- Ho2AlGe2 in P4/mbm: DFT-r2SCAN mean atomic volume 20.6 Å3/atom
- La2CI in R-3m: DFT-r2SCAN mean atomic volume 27.3 Å3/atom
- Cs3Sn2Br9 in P6_3mc: r²SCAN+rVV10 mean atomic volume 36.4 Å3/atom
- Li15Cu8Sn6 in R-3m: DFT-r2SCAN mean atomic volume 15.4 Å3/atom
- Sc2WAlC2 in P6_3/mmc: DFT-r2SCAN mean atomic volume 14.3 Å3/atom
- TlOH·H2O in Pc: vdW-DF2 mean atomic volume 13.1 Å3/atom
- Sr2NiH6 in I4/mmm: DFT-r2SCAN mean atomic volume 11.4 Å3/atom
- Li3Tl in Fm-3m: DFT-r2SCAN mean atomic volume 18.3 Å3/atom; vs measured: volume 18.55 Å³/atom (diffraction)
- LaCuSi in P6_3/mmc: DFT-r2SCAN mean atomic volume 21.5 Å3/atom; vs measured: volume 21.41 Å³/atom (diffraction)
- RhReAs2Te2 in P2_1: r²SCAN+rVV10 mean atomic volume 20.3 Å3/atom
- L21 TbPd2In: DFT-r2SCAN mean atomic volume 19.3 Å3/atom
- TmMgZn2 in Fm-3m: DFT-r2SCAN mean atomic volume 18.8 Å3/atom
- KGeSiH in P3m1: DFT-r2SCAN mean atomic volume 20.7 Å3/atom
- CsNbMoO6 in Ima2: DFT-HSE06 mean atomic volume 15.9 Å3/atom
- CsKPdC2 in P3m1: DFT-r2SCAN mean atomic volume 27.1 Å3/atom
- Ti3InC2 in R3m: DFT-PBEsol mean atomic volume 13.1 Å3/atom